DFT results

We ran TPSS on GaSc5N6 (#123) and found that its volume per atom is 11.2 Å3/atom.
When TiZr3Se8 (#215) is calculated with HSE06, the volume per atom is 23.1 Å3/atom.
When TiSn2Pt2Se10 (P3m1) (+1.2% uniaxial strain along [1-100]) is calculated with rev-vdW-DF2, the volume per atom is 23.2 Å3/atom.
We ran PBEsol on scandium disilicide (ScSi2) (#141) and found that its volume per atom is 17.0 Å3/atom. When ScSi2 (P6/mmm) is measured, the volume is 15.02 Å³/atom (diffraction).
When C2H8ClN (#12) is calculated with PET-MAD-S 1.6+D3(BJ) (machine-learned potential), the volume per atom is 9.4 Å3/atom.
When stannite silver zinc tin sulfide is calculated with HSE06, the volume per atom is 23.2 Å3/atom.
We ran MACE-MPA-0 (machine-learned potential) on Bi2SrO6 (#162) (at 7.5 GPa) and found that its volume per atom is 15.2 Å3/atom. In the lab, Bi2SrO6 (P-31m) at ambient pressure shows a volume of 15.77 Å³/atom (diffraction).
We ran BEEF-vdW on Mn3Pd4In (I4/mmm) (remark: not the ground state; doubtful: it relaxed to a cell whose proportions differ from the given one's by over 8%) and found that its volume per atom is 16.3 Å3/atom.
When Pd2BaAs2 (#123) (at 3 GPa) is calculated with PET-OMat-S (machine-learned potential), the volume per atom is 21.6 Å3/atom.
We ran PBEsol on Ca4Cd2As2BiSb (Cm) and found that its volume per atom is 27.3 Å3/atom.
We ran LDA on FeRhCaAsP (#44) (remark: doubtful: it relaxed to a cell whose proportions differ from the given one's by over 8%) and found that its volume per atom is 15.3 Å3/atom.
We ran r2SCAN on Sn2Mg3S2Te3 (#160) and found that its volume per atom is 25.4 Å3/atom.
When FeTi2N (#166) is calculated with optB88-vdW, the volume per atom is 11.7 Å3/atom.
We ran HSE06 on Sc2TaCo (Imm2) and found that its volume per atom is 18.2 Å3/atom.
We ran HSE06 on CsRbCu2SSe (Amm2) and found that its volume per atom is 34.5 Å3/atom.
When Mn3Pb (P63/mmc) (at 2 GPa) is calculated with HSE06, the volume per atom is 19.1 Å3/atom.
When Al4Cu3Pt (#229) is calculated with HSE06, the volume per atom is 13.5 Å3/atom.
We ran HSE06 on CrSc3N (#221) (remark: not the ground state) and found that its volume per atom is 17.9 Å3/atom.
When CuNi4Pt3 (#139) (at 5 GPa) is calculated with rVV10, the volume per atom is 13.0 Å3/atom.
When cesium hexafluorogermanate (Cs2GeF6) (#225) is calculated with LDA, the volume per atom is 17.0 Å3/atom. Measurements on it find a volume of 20.18 Å³/atom (diffraction).
When zinc-blende indium antimonide is calculated with PBEsol, the volume per atom is 34.6 Å3/atom. As measured, it has a volume of 33.98 Å³/atom (diffraction).
When Sc2SeTe2 (R3m) is calculated with r2SCAN+rVV10, the volume per atom is 28.0 Å3/atom.
When Fe5Co5PtNi (Imm2) is calculated with EAM (force field), the volume per atom is 11.4 Å3/atom.
We ran r2SCAN on MgO2 (Pa-3) and found that its volume per atom is 9.4 Å3/atom.
When TiTaNiSi5 (P4/mmm) is calculated with PBEsol, the volume per atom is 13.5 Å3/atom.
When Cr4TiSe8 (P-3m1) is calculated with PBEsol, the volume per atom is 18.9 Å3/atom.
When AuAg3S2 (#155) is calculated with MACE-MPA-0 (machine-learned potential), the volume per atom is 25.0 Å3/atom. In experiments on AuAg3S2 (P4132), the volume is 19.13 Å³/atom (diffraction).
We ran MACE-MPA-0 (machine-learned potential) on ZnBa3O4 (#167) and found that its volume per atom is 19.4 Å3/atom.
We ran r2SCAN on NbAu (P4/mmm) (+2% biaxial strain in the (001) plane) and found that its volume per atom is 17.7 Å3/atom.
When PtI2Br (#15) is calculated with PBEsol (remark: doubtful: it relaxed to a cell whose proportions differ from the given one's by over 8%), the volume per atom is 30.8 Å3/atom.
We ran TPSS on NiPtPdMn (#47) and found that its volume per atom is 13.6 Å3/atom.
We ran r2SCAN on europium polonide (EuPo) (#225) and found that its volume per atom is 37.7 Å3/atom. As measured, it has a volume of 37.93 Å³/atom (diffraction).